Calculated properties

| crystal | symmetry | system | method | remark | result | observed |
|---|---|---|---|---|---|---|
| TiPt2S2Se4 | P3m1 | ε_biax = -1.5% in the (0001) plane | HSE06+D3(BJ) | - | theoretical band-gap energy 0.00 eV | - |
| Ag2HgSiS3Se | Cm | - | PBEsol | - | theoretical lowest direct bandgap 0.455 eV | - |
| BaRhAl2 | R-3m | - | r2SCAN | - | phonon-induced electrical resistivity parallel to the basal plane at 300 K 21.06 micro-ohm cm; ρ_c (phonon-limited, 300 K) 201.5 micro-ohm cm; electron-phonon coupling parameter 0.660; electron MFP at 300 K 4.701 nm | - |
| ScGaN2 | Pmmn | - | r2SCAN | - | theoretical band-gap energy 1.88 eV | - |
| Cd3HgSTe3 | Pm | - | mBJ | - | theoretical band-gap energy 1.14 eV | - |
| IrCo2Ga3 | P4/mmm | - | LDA | - | theoretical band-gap energy 0.00 eV | - |
| In2TaNbO8 | P2 | - | r2SCAN | without LO-TO splitting | highest phonon wavenumber at q = 0 (without LO–TO splitting) 815 1/cm | - |
| ordered ZnS0.5Te0.5 | P3m1 | uniaxial strain ∥ [11-20]: +3%, transverse dimensions constant | Stillinger-Weber (force field) | without LO-TO splitting | highest phonon wavenumber at q = 0 (without LO–TO splitting) 424 1/cm | - |
| LiNbRhGa | F-43m | - | PET-MAD-S 1.6+D3(BJ) (machine-learned potential) | - | compression modulus 160 GPa | - |
| HfZr2O | Cmmm | - | LAK | - | ΔH_f -1.47 eV per atom | - |
| CsKTeBr4I2 | I-4m2 | - | DD-RSH-CAM | - | theoretical band-gap energy 2.79 eV | - |
| MgScAuCu | F-43m | at the lattice parameters of MgScIrCu | HSE06 | - | DOS within ~0.2 eV of E_F 0.435 states/eV per atom; average electron speed at the Fermi level 7.320 10⁵ m/s | - |
| 1T-palladium diselenide | P-3m1 | uniaxial strain ∥ [0001]: +2% | LDA | - | volume per atom 18.9 A^3/atom | unstrained PdSe2 (Pbca): volume 21.20 Å³/atom (diffraction) |
| Au4Mg3In5 | P-43m | - | PBEsol | - | compression modulus 74 GPa | - |
| potassium metatantalate (KTaO3) | R-3 | - | r2SCAN | - | mass per unit volume 5.853 g/cm³; mean nearest-neighbour distance 2.075 Å; lattice parameter a 5.440 Å; length of lattice vector c 17.81 Å; mean separation ⟨d⟩ between tantalum and its 6 closest neighbors 2.001 Å | KTaO3 (perovskite type, Pm-3m): density 7.013 g/cm³ (X-ray cell volume) |
| Y2InSi | Amm2 | - | optB88-vdW | doubtful: it includes the strain energy of another functional's geometry | ΔH_f -0.64 eV per atom | - |
| LaPdSb | F-43m | - | PET-OMat-S (machine-learned potential) | - | Voigt–Reuss–Hill shear modulus 35.26 GPa; E_VRH 91.46 GPa; C11 134.3 GPa; C12 45.47 GPa; C44 30.21 GPa; ν_H 0.297 | - |
| GaPSSe3 | P1 | - | PET-MAD-S 1.6 (machine-learned potential) | - | lowest q = 0 optical phonon frequency ν_opt (minus sign if imaginary) 61.67 1/cm | - |
| SC16 gallium monoarsenide | - | ε_biax = +2.25% in the (111) plane | GFN1-xTB (tight binding) | - | lowest q = 0 optical phonon frequency ν_opt (minus sign if imaginary) 51.59 1/cm | - |
| TaCu5 | P-62m | - | r2SCAN+SOC | - | volume per atom 12.6 A^3/atom | - |
| In3O4I | P4/mmm | - | HSE06 | - | theoretical band-gap energy 0.77 eV | - |
| Cd2Hg2SeTe3 | P3m1 | - | LDA | without LO-TO splitting | highest phonon wavenumber at q = 0 (without LO–TO splitting) 175 1/cm | - |
| ordered In0.5Al0.5N | R3m | ε_biax = +0.8% in the (10-10) plane | MGGAC | - | theoretical lowest direct bandgap 1.353 eV | In0.5Al0.5N (alloy, wurtzite, P63mc): optical gap 2.56 eV (film, sputtered on sapphire, degenerate n-type 10^20-10^21 cm-3, Burstein-Moss shifted) |
| MoPd4 | R-3m | ε_biax = +0.75% in the (0001) plane | LDA | - | theoretical band-gap energy 0.00 eV | - |